At the r2SCAN+rVV10 level, L21 SnMnCo2 shows a spin moment per Co atom of 1.06 Bohr magnetons and a spin moment per Mn atom of 3.38 Bohr magnetons. In the lab, SnMnCo2 (Fm-3m) shows an ordered moment of 0.75 μB (L2_1, for Co) and an ordered moment of 3.6 μB (L2_1, for Mn).
At the HSE06+D3 level, cubic CoSe2 [Pa-3] (remark: D3 may have made this false) shows a spin moment per Co atom of 1.14 Bohr magnetons.
At the B3LYP level, CoB [Pnma] shows a spin moment per Co atom of 0.00 Bohr magnetons.
At the vdW-DF-cx level, rock-salt CoO [Fm-3m] shows a spin moment per Co atom of 2.29 Bohr magnetons. Experimentally, it has an ordered moment of 3.8 μB (rock salt, for Co).
According to r2SCAN, L21 AlTiCo2 has a spin moment per Co atom of 1.12 Bohr magnetons. When it is measured, the ordered moment is 0.35 μB (for Co).
According to LDA, L21 TiCo2Si has a spin moment per Co atom of 0.70 Bohr magnetons and a spin moment per Ti atom of 0.02 Bohr magnetons.
According to r2SCAN0, Co2TiGa [Fm-3m] has a spin moment per Co atom of 1.75 Bohr magnetons.
At the PBE level, CdCl2-type CoCl2 [R-3m] shows a spin moment per Co atom of 2.51 Bohr magnetons. Experimentally, it has an ordered moment of 3.1 μB (rhombohedral, for Co, neutron diffraction).